DFT results

compound & symmetry & case & theory & result & measured \\
\hline
hexagonal TaNaSe2 & P6_3/mmc & element: Ta & a learned potential, harmonic, on a structure that the potential relaxed and DFT didn't & MLIP-predicted lowest ω_opt(Γ) (< 0 if imaginary) 37 cm-1; highest Γ-point phonon frequency without LO-TO splitting (machine-learning potential) 278 cm-1; lowest vibrational wavenumber among modes that double the unit cell (machine-learned force field, negative when imaginary) 25 cm-1; frequency of the most unstable phonon mode with a machine-learned interatomic potential (negative, or 0 if all modes are stable) 0 cm-1; maximum phonon frequency (machine-learning potential) 282 cm-1; average phonon frequency from a machine-learning interatomic potential 177 cm-1 & - \\
beta-PdH & - & - & a learned potential, harmonic, on a structure that the potential relaxed and DFT didn't & MLIP-predicted lowest ω_opt(Γ) (< 0 if imaginary) 233 cm-1; highest Γ-point phonon frequency without LO-TO splitting (machine-learning potential) 233 cm-1; lowest vibrational wavenumber among modes that double the unit cell (machine-learned force field, negative when imaginary) 88 cm-1; frequency of the most unstable phonon mode with a machine-learned interatomic potential (negative, or 0 if all modes are stable) 0 cm-1; maximum phonon frequency (machine-learning potential) 699 cm-1; average phonon frequency from a machine-learning interatomic potential 241 cm-1 & - \\
monoclinic Mg6V4O21As2 & C2/m & - & a learned potential, harmonic, on a structure that the potential relaxed and DFT didn't & MLIP-predicted lowest ω_opt(Γ) (< 0 if imaginary) -97 cm-1; highest Γ-point phonon frequency without LO-TO splitting (machine-learning potential) 1012 cm-1; lowest vibrational wavenumber among modes that double the unit cell (machine-learned force field, negative when imaginary) -95 cm-1; frequency of the most unstable phonon mode with a machine-learned interatomic potential (negative, or 0 if all modes are stable) -97 cm-1; maximum phonon frequency (machine-learning potential) 1092 cm-1 & - \\
Rb2NaScF6 & Fm-3m & - & PET-MAD, harmonic (on a structure that the potential relaxed and DFT didn't) & MLIP-predicted lowest ω_opt(Γ) (< 0 if imaginary) 50 cm-1; highest Γ-point phonon frequency without LO-TO splitting (machine-learning potential) 516 cm-1; lowest vibrational wavenumber among modes that double the unit cell (machine-learned force field, negative when imaginary) 53 cm-1; frequency of the most unstable phonon mode with a machine-learned interatomic potential (negative, or 0 if all modes are stable) 0 cm-1; maximum phonon frequency (machine-learning potential) 554 cm-1; average phonon frequency from a machine-learning interatomic potential 212 cm-1 & - \\
tetragonal HfH2 & I4/mmm & element: H & PET-MAD, harmonic (on a structure that the potential relaxed and DFT didn't) & MLIP-predicted lowest ω_opt(Γ) (< 0 if imaginary) 1126 cm-1; highest Γ-point phonon frequency without LO-TO splitting (machine-learning potential) 1275 cm-1; lowest vibrational wavenumber among modes that double the unit cell (machine-learned force field, negative when imaginary) 102 cm-1; frequency of the most unstable phonon mode with a machine-learned interatomic potential (negative, or 0 if all modes are stable) 0 cm-1; maximum phonon frequency (machine-learning potential) 1296 cm-1; average phonon frequency from a machine-learning interatomic potential 839 cm-1 & - \\
rhombohedral RbAsCl6 & R-3 & - & PET-MAD, harmonic (on a structure that the potential relaxed and DFT didn't) & MLIP-predicted lowest ω_opt(Γ) (< 0 if imaginary) 43 cm-1; highest Γ-point phonon frequency without LO-TO splitting (machine-learning potential) 321 cm-1; lowest vibrational wavenumber among modes that double the unit cell (machine-learned force field, negative when imaginary) 22 cm-1; frequency of the most unstable phonon mode with a machine-learned interatomic potential (negative, or 0 if all modes are stable) 0 cm-1; maximum phonon frequency (machine-learning potential) 351 cm-1; average phonon frequency from a machine-learning interatomic potential 167 cm-1 & - \\
monoclinic KBSe2 & C2/m & element: K & a learned potential, harmonic, on a structure that the potential relaxed and DFT didn't & MLIP-predicted lowest ω_opt(Γ) (< 0 if imaginary) 32 cm-1; highest Γ-point phonon frequency without LO-TO splitting (machine-learning potential) 727 cm-1; lowest vibrational wavenumber among modes that double the unit cell (machine-learned force field, negative when imaginary) -19 cm-1; maximum phonon frequency (machine-learning potential) 741 cm-1 & - \\
tetragonal CuCa2H5 & I4mm & - & PET-MAD, harmonic (on a structure that the potential relaxed and DFT didn't) & MLIP-predicted lowest ω_opt(Γ) (< 0 if imaginary) 107 cm-1; highest Γ-point phonon frequency without LO-TO splitting (machine-learning potential) 1534 cm-1; lowest vibrational wavenumber among modes that double the unit cell (machine-learned force field, negative when imaginary) -538 cm-1; frequency of the most unstable phonon mode with a machine-learned interatomic potential (negative, or 0 if all modes are stable) -538 cm-1; maximum phonon frequency (machine-learning potential) 1541 cm-1 & - \\
tetragonal Na3PO4 & P4_2/m & - & a learned potential, harmonic, on a structure that the potential relaxed and DFT didn't & MLIP-predicted lowest ω_opt(Γ) (< 0 if imaginary) 26 cm-1; highest Γ-point phonon frequency without LO-TO splitting (machine-learning potential) 1096 cm-1; lowest vibrational wavenumber among modes that double the unit cell (machine-learned force field, negative when imaginary) 16 cm-1; maximum phonon frequency (machine-learning potential) 1131 cm-1 & - \\
trigonal PbInSrH & P3m1 & element: Sr & PET-OMAD, harmonic, on a structure that the potential relaxed and DFT didn't & MLIP-predicted lowest ω_opt(Γ) (< 0 if imaginary) 85 cm-1; highest Γ-point phonon frequency without LO-TO splitting (machine-learning potential) 1038 cm-1; lowest vibrational wavenumber among modes that double the unit cell (machine-learned force field, negative when imaginary) 19 cm-1; frequency of the most unstable phonon mode with a machine-learned interatomic potential (negative, or 0 if all modes are stable) 0 cm-1; maximum phonon frequency (machine-learning potential) 1140 cm-1; average phonon frequency from a machine-learning interatomic potential 234 cm-1 & - \\
cubic AuSr2As & Fm-3m & element: Sr & a learned potential, harmonic, on a structure that the potential relaxed and DFT didn't & MLIP-predicted lowest ω_opt(Γ) (< 0 if imaginary) 69 cm-1; highest Γ-point phonon frequency without LO-TO splitting (machine-learning potential) 131 cm-1; lowest vibrational wavenumber among modes that double the unit cell (machine-learned force field, negative when imaginary) 42 cm-1; frequency of the most unstable phonon mode with a machine-learned interatomic potential (negative, or 0 if all modes are stable) 0 cm-1; maximum phonon frequency (machine-learning potential) 177 cm-1; average phonon frequency from a machine-learning interatomic potential 95 cm-1 & - \\
Ta4NiBeH3 & C2 & element: H & a learned potential, harmonic, on a structure that the potential relaxed and DFT didn't & MLIP-predicted lowest ω_opt(Γ) (< 0 if imaginary) 87 cm-1; highest Γ-point phonon frequency without LO-TO splitting (machine-learning potential) 1413 cm-1; lowest vibrational wavenumber among modes that double the unit cell (machine-learned force field, negative when imaginary) 65 cm-1; frequency of the most unstable phonon mode with a machine-learned interatomic potential (negative, or 0 if all modes are stable) 0 cm-1; maximum phonon frequency (machine-learning potential) 1413 cm-1; average phonon frequency from a machine-learning interatomic potential 550 cm-1 & - \\
monoclinic SICl & C2/c & - & a learned potential, harmonic, on a structure that the potential relaxed and DFT didn't & MLIP-predicted lowest ω_opt(Γ) (< 0 if imaginary) 10 cm-1; highest Γ-point phonon frequency without LO-TO splitting (machine-learning potential) 531 cm-1; lowest vibrational wavenumber among modes that double the unit cell (machine-learned force field, negative when imaginary) -9 cm-1; maximum phonon frequency (machine-learning potential) 533 cm-1 & - \\
monoclinic Na2KB3O6 & C2/c & element: Na & a learned potential, harmonic, on a structure that the potential relaxed and DFT didn't & MLIP-predicted lowest ω_opt(Γ) (< 0 if imaginary) 74 cm-1; highest Γ-point phonon frequency without LO-TO splitting (machine-learning potential) 1576 cm-1; lowest vibrational wavenumber among modes that double the unit cell (machine-learned force field, negative when imaginary) 17 cm-1; frequency of the most unstable phonon mode with a machine-learned interatomic potential (negative, or 0 if all modes are stable) 0 cm-1; maximum phonon frequency (machine-learning potential) 1582 cm-1; average phonon frequency from a machine-learning interatomic potential 524 cm-1 & - \\
rhombohedral ReTa3Hf2 & R-3m & - & a learned potential, harmonic, on a structure that the potential relaxed and DFT didn't & MLIP-predicted lowest ω_opt(Γ) (< 0 if imaginary) 97 cm-1; highest Γ-point phonon frequency without LO-TO splitting (machine-learning potential) 249 cm-1; lowest vibrational wavenumber among modes that double the unit cell (machine-learned force field, negative when imaginary) 69 cm-1; frequency of the most unstable phonon mode with a machine-learned interatomic potential (negative, or 0 if all modes are stable) 0 cm-1; maximum phonon frequency (machine-learning potential) 249 cm-1; average phonon frequency from a machine-learning interatomic potential 128 cm-1 & - \\
monoclinic K2NbO4H & Cm & - & a learned potential, harmonic, on a structure that the potential relaxed and DFT didn't & MLIP-predicted lowest ω_opt(Γ) (< 0 if imaginary) 134 cm-1; highest Γ-point phonon frequency without LO-TO splitting (machine-learning potential) 3793 cm-1; lowest vibrational wavenumber among modes that double the unit cell (machine-learned force field, negative when imaginary) 34 cm-1; frequency of the most unstable phonon mode with a machine-learned interatomic potential (negative, or 0 if all modes are stable) 0 cm-1; maximum phonon frequency (machine-learning potential) 3796 cm-1; average phonon frequency from a machine-learning interatomic potential 473 cm-1 & - \\
tetragonal Zr5F16 & P4/nnc & - & a learned potential, harmonic, on a structure that the potential relaxed and DFT didn't & MLIP-predicted lowest ω_opt(Γ) (< 0 if imaginary) 52 cm-1; highest Γ-point phonon frequency without LO-TO splitting (machine-learning potential) 634 cm-1; lowest vibrational wavenumber among modes that double the unit cell (machine-learned force field, negative when imaginary) 28 cm-1; frequency of the most unstable phonon mode with a machine-learned interatomic potential (negative, or 0 if all modes are stable) 0 cm-1; maximum phonon frequency (machine-learning potential) 635 cm-1; average phonon frequency from a machine-learning interatomic potential 303 cm-1 & - \\
RhZn2 & Cmcm & - & PET-MAD, harmonic (on a structure that the potential relaxed and DFT didn't) & MLIP-predicted lowest ω_opt(Γ) (< 0 if imaginary) 79 cm-1; highest Γ-point phonon frequency without LO-TO splitting (machine-learning potential) 245 cm-1; lowest vibrational wavenumber among modes that double the unit cell (machine-learned force field, negative when imaginary) 47 cm-1; frequency of the most unstable phonon mode with a machine-learned interatomic potential (negative, or 0 if all modes are stable) 0 cm-1; maximum phonon frequency (machine-learning potential) 245 cm-1; average phonon frequency from a machine-learning interatomic potential 158 cm-1 & - \\
BaRu2Sb2 & I4/mmm & element: Sb & a learned potential, harmonic, on a structure that the potential relaxed and DFT didn't & MLIP-predicted lowest ω_opt(Γ) (< 0 if imaginary) 96 cm-1; highest Γ-point phonon frequency without LO-TO splitting (machine-learning potential) 246 cm-1; lowest vibrational wavenumber among modes that double the unit cell (machine-learned force field, negative when imaginary) 55 cm-1; frequency of the most unstable phonon mode with a machine-learned interatomic potential (negative, or 0 if all modes are stable) 0 cm-1; maximum phonon frequency (machine-learning potential) 246 cm-1; average phonon frequency from a machine-learning interatomic potential 147 cm-1 & - \\
tetragonal InRbSe2 & I4/mcm & - & a learned potential, harmonic, on a structure that the potential relaxed and DFT didn't & MLIP-predicted lowest ω_opt(Γ) (< 0 if imaginary) 64 cm-1; highest Γ-point phonon frequency without LO-TO splitting (machine-learning potential) 240 cm-1; lowest vibrational wavenumber among modes that double the unit cell (machine-learned force field, negative when imaginary) 35 cm-1; frequency of the most unstable phonon mode with a machine-learned interatomic potential (negative, or 0 if all modes are stable) 0 cm-1; maximum phonon frequency (machine-learning potential) 241 cm-1; average phonon frequency from a machine-learning interatomic potential 119 cm-1 & - \\
orthorhombic SrCO3 & Ama2 & - & PET-MAD, harmonic (on a structure that the potential relaxed and DFT didn't) & MLIP-predicted lowest ω_opt(Γ) (< 0 if imaginary) 59 cm-1; highest Γ-point phonon frequency without LO-TO splitting (machine-learning potential) 1515 cm-1; lowest vibrational wavenumber among modes that double the unit cell (machine-learned force field, negative when imaginary) -57 cm-1; frequency of the most unstable phonon mode with a machine-learned interatomic potential (negative, or 0 if all modes are stable) -57 cm-1; maximum phonon frequency (machine-learning potential) 1548 cm-1 & SrCO3 (Pnma): highest zone-centre phonon = 1546 cm⁻¹ (298 K, Raman spectroscopy) \\
Na2CuSn14As2 & F-43m & element: Na & a learned potential, harmonic, on a structure that the potential relaxed and DFT didn't & MLIP-predicted lowest ω_opt(Γ) (< 0 if imaginary) 33 cm-1; highest Γ-point phonon frequency without LO-TO splitting (machine-learning potential) 209 cm-1; lowest vibrational wavenumber among modes that double the unit cell (machine-learned force field, negative when imaginary) 23 cm-1; frequency of the most unstable phonon mode with a machine-learned interatomic potential (negative, or 0 if all modes are stable) 0 cm-1; maximum phonon frequency (machine-learning potential) 209 cm-1; average phonon frequency from a machine-learning interatomic potential 117 cm-1 & - \\
monoclinic AlAuGeSe4 & Pc & element: Au & a learned potential, harmonic, on a structure that the potential relaxed and DFT didn't & MLIP-predicted lowest ω_opt(Γ) (< 0 if imaginary) 17 cm-1; highest Γ-point phonon frequency without LO-TO splitting (machine-learning potential) 376 cm-1; lowest vibrational wavenumber among modes that double the unit cell (machine-learned force field, negative when imaginary) 13 cm-1; frequency of the most unstable phonon mode with a machine-learned interatomic potential (negative, or 0 if all modes are stable) 0 cm-1; maximum phonon frequency (machine-learning potential) 394 cm-1; average phonon frequency from a machine-learning interatomic potential 171 cm-1 & - \\
cubic AlTc & Pm-3m & - & a learned potential, harmonic, on a structure that the potential relaxed and DFT didn't & MLIP-predicted lowest ω_opt(Γ) (< 0 if imaginary) 332 cm-1; highest Γ-point phonon frequency without LO-TO splitting (machine-learning potential) 332 cm-1; lowest vibrational wavenumber among modes that double the unit cell (machine-learned force field, negative when imaginary) -100 cm-1; frequency of the most unstable phonon mode with a machine-learned interatomic potential (negative, or 0 if all modes are stable) -100 cm-1; maximum phonon frequency (machine-learning potential) 346 cm-1 & - \\